monoclinic P4 V1 in No. 15, (001) slab, 10.8 Å film
functional: DFT (r2SCAN)
N(E) within ~0.2 eV of E_F: 0.419 states/eV per atom

monoclinic Mo1 O8 Si1 Y2 in No. 5, neutral F at an interstitial site (F_{i}), 24-atom cell, from the pure elements
functional: DFT-PBEsol
remark: doubtful: it relaxed to a cell whose proportions differ from the given one's by over 8%
defect formation energy: 0.78 eV

monoclinic Bi1 Cu1 Sn1 Te3 in No. 11, (010) slab, 4.2 Å film
functional: DFT (r2SCAN)
mean nearest-neighbor separation: 2.700 Å
separation of the film's two opposite outermost atomic planes: 3.381 Å
shortest interatomic distance d_min: 2.440 Å

MgCd3Te4 in Pmm2, Hg substituting for Cd (site 1 of 2), 1 in 12
functional: TPSS
remark: doubtful: it includes the strain energy of another functional's geometry
substitution energy E_sub: 0.60 eV

hexagonal Al1 N3 Ti2 V2 in No. 194, substitutional O on the N site (O_{N}) (next to 6 Ti), 5.56% O
functional: DFT (r2SCAN)
unit-cell parameter a: 2.939 Å
c-axis lattice parameter: 22.82 Å
mean dopant–neighbour distance over the 6 closest atoms: 2.191 Å
volumetric strain based on volume per atom: 0.179 %

rhombohedral Ca1 In3 Mg1 Sr3 in No. 160
functional: r2SCAN+SOC
remark: doubtful: it includes the strain energy of another functional's geometry
E_f: -0.44 eV/atom

orthorhombic Mo2 Nb2 Zr1 in No. 63, (001) slab, 7.0 Å film
functional: hybrid DFT (HSE06)
calculated bandgap energy: 0.00 eV

monoclinic Mn1 O4 Pd1 in No. 12, two-dimensional (2D) nanosheet, 2 layers
functional: r2SCAN+rVV10
remark: not the ground state
energy of cleavage: 0.40 J/m²

2H-VSe2 in No. 194, two-dimensional (2D) nanosheet, 1 layer
functional: HSE03
calculated bandgap energy: 0.74 eV

AlB3P3As in Pm, Si substituting for As, 1 in 8
functional: WC
remark: doubtful: it includes the strain energy of another functional's geometry
substitution energy E_sub: 0.49 eV

Ca1 P2 Zr1, film with its surfaces parallel to the (11-20) planes, about 9 Å thick (on the ordered crystal's own axes)
functional: BEEF-vdW
ionization energy: 4.17 eV

monoclinic Al1 K1 S2 in No. 5, substitutional Sn on the Al site (Sn_{Al}) (site 2 of 2), 1 in 8
functional: DFT (r2SCAN)
mean dopant–neighbour distance over the 4 closest atoms: 2.555 Å
volumetric strain based on volume per atom: -0.970 %

NbW2Se6 in Cm
functional: vdW-DF2
remark: doubtful: it includes the strain energy of another functional's geometry
E_f: -0.39 eV/atom

Si1 W1, film with its surfaces parallel to the (101) planes, about 11 Å thick, with C for the outermost Si
functional: DFT (r2SCAN)
N(E) within ~0.2 eV of E_F: 0.343 states/eV per atom

monoclinic Mn1 Ni4 Pt1 in No. 10
functional: DFT (r2SCAN)
unit-cell parameter a: 3.643 Å
b lattice parameter: 3.661 Å
c-axis lattice parameter: 5.660 Å
density: 11.26 g/cm3
mean nearest-neighbor separation: 2.492 Å
mean Mn–neighbor distance (12 nearest neighbors): 2.599 Å

tetragonal Fe2 S2 Tl1 in No. 139, (100) slab, 3.6 Å film
functional: DFT-PBEsol
mean nearest-neighbor separation: 2.271 Å
separation of the film's two opposite outermost atomic planes: 2.663 Å
shortest interatomic distance d_min: 2.099 Å

triclinic As3 In6 N2 P1 in No. 1, neutral P on the As site (P_{As}) (site 2 of 3), 24-atom cell
functional: DFT (r2SCAN)
average outward displacement of the defect's nearest neighbors: -0.049 Å
largest atomic shift in the host crystal: 0.062 Å

orthorhombic Si8 Ta1 Ti4 V3 in No. 25, neutral vanadium on the Ti site (site 4 of 4), 32-atom cell
functional: rev-vdW-DF2
N(E) within ~0.4 eV of E_F: 0.643 states/eV per atom

rhombohedral Cl3 Li1 Mn1 in No. 148
functional: SevenNet-0 (machine-learned potential)
cell volume per atom: 21.1 Å³ per atom

tetragonal Au4 Ca5 Ge1 in No. 123, (101) slab, 10.4 Å film
functional: hybrid DFT (HSE06)
work function φ: 3.30 eV

ZrCuAl2 in P4/mmm, neutral Cu vacancy, 32-atom cell, from the pure elements
functional: r2SCAN+SOC
remark: doubtful: it includes the strain energy of another functional's geometry
defect formation energy: 1.71 eV

L21 TiRu2Si
functional: DFT (r2SCAN)
remark: doubtful: the gap is so narrow that the bands may be crossed or inverted
calculated bandgap energy: 0.11 eV
observed: band gap = 0.24 eV (polycrystal)

cubic Ni1 Ti2 W1 in No. 225, neutral Ti on the Ni site (Ti_{Ni}), 32-atom cell
functional: hybrid DFT (HSE06)
N(E) within ~0.4 eV of E_F: 0.477 states/eV per atom

tetragonal Np1 Os2 Si2 in No. 139, (100) slab, 6.2 Å film
functional: PBEsol+SOC
surface energy σ: 2.65 J/m²

tetragonal Ag8 Pd1 in No. 139, (110) slab, 12.1 Å film
functional: r2SCAN+SOC
calculated bandgap energy: 0.00 eV

orthorhombic Au1 Fe2 Pd6 in No. 69
functional: EAM (force field)
remark: without LO-TO splitting
highest Γ-point phonon frequency: 212 cm⁻¹

monoclinic C3 Hf6 N2 O1 in No. 12, (100) slab, 13.7 Å film
functional: hybrid DFT (HSE06)
N(E) within ~0.2 eV of E_F: 0.167 states/eV per atom

monoclinic Cu3 In1 Pd4 Sn1 in No. 8
functional: DFT (r2SCAN)
calculated bandgap energy: 0.00 eV

trigonal Ac1 As1 Au1 H1 in No. 156, substitutional Ni on the Au site (Ni_{Au}), 1 in 8
functional: MS0
calculated ε(lowest unoccupied) − ε(highest occupied): 0.000 eV

tetragonal Ba1 Br5 Cs1 Li2 in No. 123, substitutional Gd on the Ba site (Gd_{Ba}), 1 in 4
functional: DFT-PBEsol
substitution energy E_sub: 2.20 eV

orthorhombic Ag1 Co2 Sc5 in No. 69, neutral Sc on the Co site (Sc_{Co}), 32-atom cell
functional: DFT (r2SCAN)
N(E) within ~0.4 eV of E_F: 1.024 states/eV per atom

monoclinic Fe1 O6 Ta2 in No. 12, (010) slab, 5.6 Å film
functional: r2SCAN+rVV10
remark: doubtful: it includes the strain energy of another functional's geometry
surface energy σ: 1.31 J/m²